Task: estimate the AM05 result for the point defect In_Tl in Li2Tl (#63) (site fraction 1/12) (remark: doubtful: it includes the strain energy of another functional's geometry).
Answer: substitution energy -0.1 eV

Q: What does DFT (PBEsol) give for the (11-20) Y2NiAs2 surface (#194) (film thickness 6.1 Å)?
A: The ionization potential is 3.9 eV.

Task: estimate the SG4 result for Sc5GeTe5 (#12) (remark: doubtful: it includes the strain energy of another functional's geometry).
Answer: energy of formation -1.2 eV per atom

Q: What does DFT-LDA give for a (010) film of La6Ag5Al (about 8 Å thick ({110} on the underlying cubic axes), with Mg for the outermost Ag)?
A: The calculated band gap is 0.0 eV.

Q: What does mTASK give for MgAg2SiTeS3 (Cm)?
A: The mean electron mass is 0.32 electron masses.

Task: estimate the revPBE0 result for the point defect Ag_Mg in rutile MgF2 (#136) (site fraction 1/8).
Answer: calculated widest gap near the Fermi level 4.335 eV, calculated gap between filled and empty levels 3.224 eV, net spin moment of the cell 1 μB and largest spin moment on one atom 0.698 μB
In the lab, undoped MgF2 (P42/mnm) shows a band gap of 12.4 eV (reflectance).

Q: What does r²SCAN+rVV10 give for the neutral point defect Vac_S in 2H-CrS2 (24-atom supercell) (remark: doubtful: the moment doesn't fit the electron count, so bands are partly filled on this k-mesh)?
A: The net spin moment of the cell is 4.125 μB and the largest spin moment on one atom is 1.765 μB.

Q: What does r²SCAN+D3(BJ)-ATM give for the (110) V5Mo4 surface (#139) (film thickness 12.9 Å)?
A: The work function is 4.7 eV.

Task: estimate the WC result for the (100) MnCoSn4 surface (#97) (film thickness 12.9 Å).
Answer: calculated band gap 0.0 eV

Task: estimate the r2SCAN meta-GGA result for the (11-20) Y4ZnC2Bi surface (#187) (film thickness 7.2 Å).
Answer: mean distance to the nearest neighbour 2.413 Å, distance between the film's outermost nuclei 6.442 Å and shortest distance between two atoms 2.251 Å

Q: What does DFT-LDA give for Sr substituting for Zr in c-Zr3N4 (I-43d) (1 in 12)?
A: The calculated widest gap near the Fermi level is 0.755 eV and the calculated gap between filled and empty levels is 0.000 eV.
Experiment gives undoped Zr3N4 (cubic Th3P4 type, I-43d) a band gap of 1.6 eV (direct; spectroscopy combined with theory, soft X-ray spectroscopy).

Q: What does r2SCAN meta-GGA give for the (10-10) Ca3CuIn3Si2 surface (#189) (film thickness 6.2 Å)?
A: The calculated band gap is 0.0 eV.